Simulation summary

| compound | space group | functional | remark | formation energy from the elements [eV atom⁻¹] | lab value |
|---|---|---|---|---|---|
| Ta4C3Si | Pmm2 | rev-vdW-DF2 | doubtful: it includes the strain energy of another functional's geometry | -0.09 | - |
| PdGe | P4/nmm | BLYP | - | -0.26 | - |
| Lu2ZrInO | P4/mmm | HSE06 | doubtful: it includes the strain energy of another functional's geometry | -1.27 | - |
| Li2RaGeSe4 | I-42m | LDA+SOC | doubtful: it includes the strain energy of another functional's geometry | -1.12 | - |
| La2Sc3P4As | Imm2 | MS0 | - | -1.51 | - |
| Cd2Pb2SeTe3 | P3m1 | PET-OMat-S (machine-learned potential) | - | -0.39 | - |
| ordered Ta0.5Nb0.5P | Pmm2 | WC | doubtful: it includes the strain energy of another functional's geometry | -1.06 | - |
| Cs3YNb2O8 | P-3m1 | PBEsol | - | -2.66 | - |
| ScCu2Zn | Fm-3m | r2SCAN+D3(BJ)-ATM+SOC | - | -0.27 | - |
| Mg3Cd3Se5Te | P3m1 | PBEsol | - | -0.85 | - |
| Sr4SSe3 | Cmmm | SCAN | doubtful: it includes the strain energy of another functional's geometry | -2.37 | - |
| ordered In0.75Ga0.25Bi | I-42m | PBEsol | - | 0.06 | - |
| GaAl5P5As | Cm | OFR2 | - | -0.61 | - |
| MoCu | Amm2 | vdW-DF-cx | doubtful: it includes the strain energy of another functional's geometry | 0.28 | - |
| Pb7Si | R3m | PBEsol | - | 0.38 | - |
| LuOs2Al2B | P4/mmm | r2SCAN | - | -0.52 | - |
| InAlGaAs2P | Cm | PET-OMAD-S (machine-learned potential) | - | -0.30 | - |
| BaAg5 | F-43m | HSE06 | - | -0.11 | - |
| BaCuSbSe3 | P2_1/m | PBEsol | - | -0.84 | - |
| BaCaZnSe3 | Cmcm | r2SCAN | - | -1.84 | - |
| Cs3P | P6/mmm | HSE06 | doubtful: it includes the strain energy of another functional's geometry | -0.09 | - |
| SrCdSi | P6_3/mmc | BEEF-vdW | - | -0.33 | - |
| ZnHg4S2Te3 | R3m | LDA | - | -0.22 | - |
| ZnSe | P63/mmc | PBEsol | - | -0.39 | ZnSe (F-43m): formation enthalpy = -170 kJ/mol (give or take 0.022, at room temperature, by oxide-melt solution calorimetry) |